orthorhombic VSi2 (Fddd) by r2SCAN => volume 12.5 Å³ per atom; vs lab value: VSi2 (P6422): volume 12.82 Å³/atom (diffraction)
tetragonal TbZn2PN4 (I-42m) by r2SCAN => volume 11.3 Å³ per atom
trigonal RbGaVF6 (P312) by r2SCAN+U => volume 16.7 Å³ per atom
monoclinic La2Mg3Ni2In (Cm) by r2SCAN => volume 22.2 Å³ per atom
tetragonal PdPtBi4 (P4/mmm) by r2SCAN+rVV10 => volume 25.9 Å³ per atom
tetragonal Mn2Rh5CuB2 (P4/mbm) by r2SCAN => volume 12.3 Å³ per atom
tetragonal Ir4Zn (I4/m) by r2SCAN => volume 14.0 Å³ per atom
W2Ru3Ga (P4/mmm) by r2SCAN => volume 14.3 Å³ per atom